First-principles data

## Cs2CrFeCl6 [C2/m]
r2SCAN results
remark: doubtful: it includes the strain energy of another functional's geometry
enthalpy of formation: -1.71 eV atom⁻¹

## PbIBr (lead bromoiodide), 2D form
r²SCAN+rVV10 results
maximum zone-centre phonon frequency ω_max of the modelled cell: 136.8 cm⁻¹

## rhombohedral IrCu6Al [R-3m], aluminum-site cadmium, substituted fraction x = 1/4
SCAN results
remark: doubtful: it includes the strain energy of another functional's geometry
energy of substitution: 1.33 eV

## AgInTe2 [R3m]
PET-OMAD-S (machine-learned potential) results
C44: 8.46 GPa
ν_VRH: 0.378
polycrystalline P-wave velocity: 3.012 km s⁻¹
vt (polycrystal): 1.333 km s⁻¹
Debye temperature ΘD from the average sound velocity: 139.2 K
observed: AgInTe2 (I-42d): transverse speed of sound = 1.504 km/s (polycrystal, 295 K, ultrasonic pulse-echo), Debye temperature = 155.9 K (extrapolated to 0 K); AgInTe2 (diamond-like, I-42d): longitudinal speed of sound = 3.159 km/s (ceramic, ultrasonic resonance interference)

## WMoTe4 [P-6m2], Ta substituting for W, under -1.6% of biaxial strain in the (0001) plane, 1 in 4
PBE results
remark: doubtful: it includes the strain energy of another functional's geometry
energy of substitution: -0.76 eV

## cubic HgMnO3 [Pm-3m]
LDA results
maximum local spin moment: 2.813 μ_B

## Ti2Co3Al3 [R3m]
PBEsol results
average volume per atom: 13.9 A^3/atom

## monoclinic Ga6PAs2Sb3 [Pm], neutral antimony vacancy (site 2 of 3), 24 atoms per supercell
PBE results
avg. 1NN radial relaxation around the defect (+ outward, − inward): -0.122 Å
maximum host-atom displacement Δr_max: 0.644 Å

## orthorhombic TiNiSi2 [Pmmm], titanium-site vanadium, substituted fraction x = 1/8
PBEsol results
density of states within about 0.4 eV of the Fermi energy: 0.534 states/eV per atom

## monoclinic Sn2PtS3Se3 [Cm], 2D form, 2 monolayers
HSEsol results
computed min. direct gap: 1.657 eV

## tetragonal WGeSi [I4mm]
PBE results
density of states within about 0.2 eV of the Fermi energy: 0.179 states/eV per atom
Fermi velocity averaged over the Fermi surface: 4.717 10⁵ m/s
Hill shear modulus: 155.6 GPa
Young's modulus E in the Hill approximation: 368.9 GPa
C11: 359.2 GPa
C12: 125.1 GPa

## MgHgS2 [R3m], Ga substituting for Hg, under +1.5% of biaxial strain in the (0001) plane ({111} on the underlying cubic axes), 1 in 7
LDA results
energy of substitution: -0.57 eV